Computed values

Experimentally, unstrained Pt (Fm-3m) has an electron–phonon coupling constant of 0.6 (empirical, from tunnelling, Tc and specific heat). r2SCAN predicts that fcc Pt (+3% uniaxial strain along [110]) has a total EPC strength λ of 0.717 and a 300 K electron mean free path of 5.165 nm.
In experiments on unstrained Ir (Fm-3m), the electron–phonon coupling constant is 0.33 (by McMillan's formula, from Tc and Debye temperature, assuming mu* = 0.13). r2SCAN predicts that fcc Ir (Fm-3m) (+2.25% shear strain between [001] and [110]) has a total EPC strength λ of 0.437 and a 300 K electron mean free path of 8.373 nm.
PBEsol predicts that C15 ZrZn2 (Fd-3m) has a total EPC strength λ of 0.731 and a 300 K electron mean free path of 1.776 nm.
PBEsol gives TaMo3 (Cmmm) a total EPC strength λ of 0.268 and a 300 K electron mean free path of 17.95 nm.
Experimentally, PdTe (P63/mmc) has an electron–phonon coupling constant of 0.7 (polycrystal, by McMillan's formula, McMillan formula from Tc and a Debye temperature of 200 K). r2SCAN predicts that NiAs-type PdTe (remark: doubtful) has a total EPC strength λ of 0.779.
PBEsol gives cubic TiC (titanium carbide) (Fm-3m) (on the lattice of ZrC) a total EPC strength λ of 0.837 and a 300 K electron mean free path of 3.229 nm.
r2SCAN predicts that rocksalt HfC has a total EPC strength λ of 0.190 and a 300 K electron mean free path of 24.57 nm.
PBEsol gives rock-salt TiN (Fm-3m) (at 4.5 GPa) a total EPC strength λ of 0.650 and a 300 K electron mean free path of 4.634 nm.
PBEsol predicts that CsCl-type CaCd has a total EPC strength λ of 0.329 and a 300 K electron mean free path of 10.04 nm.
r2SCAN gives AlB2-type TaB2 (P6/mmm) (-1.2% uniaxial strain along [11-20]) a total EPC strength λ of 1.096 and a 300 K electron mean free path of 5.596 nm.
r2SCAN gives LuAg (Pm-3m) a total EPC strength λ of 0.313 and a 300 K electron mean free path of 8.682 nm.
PBEsol predicts that orthorhombic intermetallic MoPt (Pmma) has a total EPC strength λ of 0.518 and a 300 K electron mean free path of 5.427 nm.
PBEsol gives B1 LaTe (at 1.5 GPa) (remark: doubtful) a total EPC strength λ of 0.422.
PBEsol predicts that PtIn2 (Fm-3m) has a total EPC strength λ of 0.313 and a 300 K electron mean free path of 17.63 nm.
As measured, unstrained Zr (hcp, P63/mmc) has an electron–phonon coupling constant of 0.41. PBEsol gives α-Zr (+2.4% uniaxial strain along [11-20], other dimensions held) (remark: doubtful: the k-mesh, or the interpolation on it, may be too coarse) a total EPC strength λ of 0.723.
PBEsol gives C15 HfZn2 (Fd-3m) a total EPC strength λ of 0.773 and a 300 K electron mean free path of 1.850 nm.
In the lab, Ta (Im-3m) shows an electron–phonon coupling constant of 0.73 (tunnelling). PBEsol gives bcc Ta a total EPC strength λ of 0.947 and a 300 K electron mean free path of 3.683 nm.
Experimentally, unstrained NbN (phase not stated) has an electron–phonon coupling constant of 0.95 (femtosecond pump-probe reflectivity). PBEsol gives WC-type NbN (P-6m2) (+1% uniaxial strain along [11-20]) (remark: doubtful) a total EPC strength λ of 0.102 and a 300 K electron mean free path of 20.70 nm.
PBEsol predicts that B2 RuAl (Pm-3m) (+0.8% uniaxial strain along [110]) has a total EPC strength λ of 0.372 and a 300 K electron mean free path of 8.675 nm.
r2SCAN predicts that body-centered cubic Rb has a total EPC strength λ of 0.098 and a 300 K electron mean free path of 52.78 nm.
PBEsol gives rocksalt InSe a total EPC strength λ of 1.242 and a 300 K electron mean free path of 2.898 nm.
In experiments on Nb (Im-3m), the electron–phonon coupling constant is 0.97 (by McMillan's formula, from Tc with mu* = 0.13). PBEsol gives Nb (Im-3m) a total EPC strength λ of 1.387 and a 300 K electron mean free path of 2.748 nm.
PBEsol gives TiMoCu2 (Pmmm) a total EPC strength λ of 0.834 and a 300 K electron mean free path of 3.207 nm.
PBEsol gives tetragonal intermetallic Zr2Ni (I4/mcm) (+2.4% uniaxial strain along [100], other dimensions held) a total EPC strength λ of 0.792 and a 300 K electron mean free path of 2.064 nm.
r2SCAN predicts that cubic ZrC (zirconium carbide) (Fm-3m) (on the lattice of TiC) has a total EPC strength λ of 0.123 and a 300 K electron mean free path of 55.52 nm.
r2SCAN gives SrAl2 (Fd-3m) (on the lattice of SrRh2) a total EPC strength λ of 0.311 and a 300 K electron mean free path of 11.61 nm.
r2SCAN predicts that beta-LiAl (-1% uniaxial strain along [110]) has a total EPC strength λ of 0.219 and a 300 K electron mean free path of 15.39 nm.
PBEsol predicts that CsCl-type ScCd has a total EPC strength λ of 0.263 and a 300 K electron mean free path of 5.381 nm.
As measured, AuGa2 (Fm-3m) has an electron–phonon coupling constant of 0.442 (fluorite, single crystal, by McMillan's formula, from measured Tc, assuming mu* = 0.1). PBEsol gives AuGa2 (Fm-3m) (remark: doubtful) a total EPC strength λ of 0.517.
PBEsol gives cubic LuH2 (lutetium hydride) (Fm-3m) (on the lattice of ScH2) a total EPC strength λ of 0.253 and a 300 K electron mean free path of 14.58 nm.
PBEsol predicts that C54 TiSi2 (Fddd) (+1.5% uniaxial strain along [010], other dimensions held) has a total EPC strength λ of 0.286 and a 300 K electron mean free path of 11.65 nm.
r2SCAN predicts that AlB2-type ZrB2 (-0.5% biaxial strain in the (10-10) plane) has a total EPC strength λ of 0.125 and a 300 K electron mean free path of 48.65 nm.